According to PBEsol, Zn4SnSiO8 [I-4] (-1% biaxial strain in the (110) plane) has a unit-cell edge length c of 6.675 angstrom, a theoretical density of 5.220 g/cm3, a mean nearest-neighbour distance of 1.832 angstrom, a minimum first-shell coordination distance d_min of Zn of 1.924 angstrom, a largest Zn–ligand distance in the first coordination shell of 1.995 angstrom and an out-of-plane strain ε⊥ for the (110) orientation of 1.018 %. At the PBE level, BiCuSeO [P4/nmm] (+1.6% uniaxial strain along [100]) shows a unit-cell edge length c of 9.016 angstrom, a theoretical density of 8.576 g/cm3, a mean nearest-neighbour distance of 2.432 angstrom, a minimum first-shell coordination distance d_min of Se of 2.519 angstrom and a largest Se–ligand distance in the first coordination shell of 2.534 angstrom. As measured, unstrained BiCuSeO (P4/nmm) has a density of 8.9 g/cm³ (298 K, theoretical density from unit cell). As measured, unstrained BiCuSeO (ZrCuSiAs-type tetragonal, P4/nmm) has a = 3.921, c = 8.913 Å (powder, XRD refinement). At the PBEsol level, Sr2HfTiO6 [P4/mmm] (+1% uniaxial strain along [100]) shows a unit-cell edge length c of 4.012 angstrom, a theoretical density of 6.432 g/cm3, a mean nearest-neighbour distance of 2.138 angstrom, a minimum first-shell coordination distance d_min of Ti of 1.948 angstrom, a largest Ti–ligand distance in the first coordination shell of 2.006 angstrom and an average strain perpendicular to the loading direction of -0.252 %. According to PBEsol, Au5Sb [R32, rhombohedral] (remark: doubtful) has a unit-cell edge length c of 14.02 angstrom and a mean nearest-neighbour distance of 2.881 angstrom. According to PBEsol, Fe2CoNi [P4mm, tetragonal] (+0.75% strain applied along the [100] axis) has a unit-cell edge length c of 20.83 angstrom, a theoretical density of 8.801 g/cm3, a mean nearest-neighbour distance of 2.472 angstrom, a minimum first-shell coordination distance d_min of Fe of 2.457 angstrom, a largest Fe–ligand distance in the first coordination shell of 2.501 angstrom and an average strain perpendicular to the loading direction of -0.201 %. At the PBEsol level, Ta4Ru2C3N3 [P-62m, hexagonal] ((10-10)-plane biaxial strain: -3%) shows a unit-cell edge length c of 5.508 angstrom, a theoretical density of 13.71 g/cm3, a mean nearest-neighbour distance of 2.136 angstrom, a minimum first-shell coordination distance d_min of N of 2.129 angstrom, a largest N–ligand distance in the first coordination shell of 2.262 angstrom and an out-of-plane strain ε⊥ for the (10-10) orientation of 2.313 %. According to PBE, Pb2ZrTiO6 [P4mm, tetragonal] ((100)-plane biaxial strain: -2.4%) has a unit-cell edge length c of 8.697 angstrom, a theoretical density of 7.787 g/cm3, a mean nearest-neighbour distance of 2.066 angstrom, a minimum first-shell coordination distance d_min of Pb of 2.488 angstrom, a largest Pb–ligand distance in the first coordination shell of 2.554 angstrom and an out-of-plane strain ε⊥ for the (100) orientation of 1.883 %. According to PBEsol, trigonal LiNbO3 (-1% strain applied along the [11-20] axis) has a unit-cell edge length c of 13.86 angstrom, a theoretical density of 4.691 g/cm3, a mean nearest-neighbour distance of 1.910 angstrom, a minimum first-shell coordination distance d_min of Nb of 1.875 angstrom, a largest Nb–ligand distance in the first coordination shell of 2.135 angstrom and an average strain perpendicular to the loading direction of 0.241 %. As measured, unstrained LiNbO3 (R3c) has a = 5.138, c = 13.848 Å (diffraction). As measured, unstrained LiNbO3 (trigonal, R3c) has a density of 4.64 g/cm³ (X-ray density).